MgLaIrGe2 (magnesium lanthanum iridium germanide) (I-4m2), (100)-oriented surface, 12.5 Å film by optB86b-vdW -> D(E) averaged from about 0.2 eV below to about 0.2 eV above EF 0.538 states/eV per atom
ordered BaIn0.5Ga3.5 (P-4m2), neutral vacant Ga site (Va(Ga)) (site 2 of 5), 30-atom cell by AM05 -> D(E) averaged from about 0.4 eV below to about 0.4 eV above EF 0.298 states/eV per atom
GeI2 (P63mc), two-dimensional structure, 4 layers by rVV10 -> ionization potential (IP) 5.99 eV
Ta (Fd-3m) by OFR2 -> volume per atom 18.3 A^3/atom [experimental value: Ta (P-421m): volume 18.44 Å³/atom (295 K, diffraction)]
intermetallic TiVSn(001) (I4/mmm), 14.3 Å film by DFT-HSE06 -> calculated VBM–CBM gap 0.00 eV
ZrWSi (zirconium tungsten silicide) (Pnma) by DFT-HSE06 (remark: doubtful: it includes the strain energy of another functional's geometry) -> formation energy from the elements -0.72 eV/atom
TaCu2Al (P4mm), Ga substituting for Al, 1 in 8 by r2SCAN+D3(BJ) -> D(E) averaged from about 0.4 eV below to about 0.4 eV above EF 0.355 states/eV per atom
Ti6MoCu (I4/mmm), (100) surface, 4.3 Å film by DFT-r2SCAN -> D(E) averaged from about 0.2 eV below to about 0.2 eV above EF 1.244 states/eV per atom
Na2FeBr4 (sodium iron bromide) (Cmmm), Cl at the Br position (Cl(Br)) (5-fold site), 25% Cl by PBEsol+DMFT -> largest lasting magnetic moment of any d shell in the paramagnetic regime 3.891 μB, highest instantaneous on-site magnetic moment of the d electrons 3.905 μB
intermetallic Ti3W5 (C2/m) by DFT-HSE06 -> D(E) averaged from about 0.4 eV below to about 0.4 eV above EF 0.707 states/eV per atom
intermetallic Nb7Rh6(10-11) (R-3m), 13.3 Å film by r2SCAN+SOC -> work function 4.22 eV
BiPSc2(11-20) (P63/mmc), 3.8 Å film by DFT-HSE06 -> ionization potential (IP) 5.84 eV
MgGa8 (I4/mmm) by WC -> calculated VBM–CBM gap 0.00 eV
ScAl2N3 (scandium aluminum nitride) (P3m1), neutral Sc antisite on the Al site (Sc(Al)) (site 3 of 4), 48-atom cell by DSH -> calculated width of the largest electronic gap close to EF 5.048 eV, calculated energy gap between occupied and unoccupied states 5.048 eV
ScAgTe2O8 (Cmmm), (010) surface, 10.7 Å film by DFT-PBEsol -> work function 5.85 eV
BeZnS2 (beryllium zinc sulfide) (Pna21) by HISS (remark: doubtful) -> CBM effective mass 0.44 mₑ